Crystal  Space group  Case  Method  Result  expt.
CsLiMoO4  I-4  -  DFT (r2SCAN)  density 3.48 g/cc; cohesion energy 5.08 eV per atom  -
O3 Rb2 Sn2  Pmn2₁  -  r²SCAN+rVV10  average volume per atom 24 Å³/atom  O3 Rb2 Sn2 (R-3m): volume 23.07 Å³/atom (diffraction)
Ge1 O4 Zn2  Imma  -  DFT (r2SCAN)  magnetization M 0.0 μB/atom  -
PbZr3Si4O16  Cm  (010) surface  band alignment in G0W0 (on r²SCAN's bands)  quasiparticle ionisation energy (IE) from G_0W_0 9.51 eV; depth of the G0W0 conduction band minimum below the vacuum level at the most stable surface 5.36 eV  -
NH-bridged silicon dimer terminated by H₃C (left) and CCH (right) at a strain of +1.5%  -  -  VASP (PBE, half hole)  N(1s) core-electron binding energy shift -1.24 eV; right-atom Si 2p core level shift 1.09 eV  -
B2 ScRh  Pm-3m  (211) surface  DFT (PBE)  work function 3.4 eV  -
zinc-blende AlAs  -  -  r²SCAN+rVV10  ΔHf -0.6 eV per atom  formation enthalpy -27.8 kcal/mol (298 K)
Ba1 La1 S1 Sn1(111) slab  Cmcm  -  DFT (r2SCAN)  surface energy γ 0.5 J/m²  -
Cl6 Hf1 Na2  C2/m  -  hybrid DFT (HSE06)  calculated Eg^dir 1.55 eV  -
Al1 B1 Be1(110) slab  F4̄3m  -  r²SCAN+rVV10  surface energy γ 2.1 J/m²  -
Bi1 Br2 O2 Y1  P2₁/m  -  DFT (r2SCAN)  average volume per atom 22 Å³/atom  -
PtGe2  Pnnm  -  DFT (r2SCAN)  ΔHf -0.3 eV per atom  -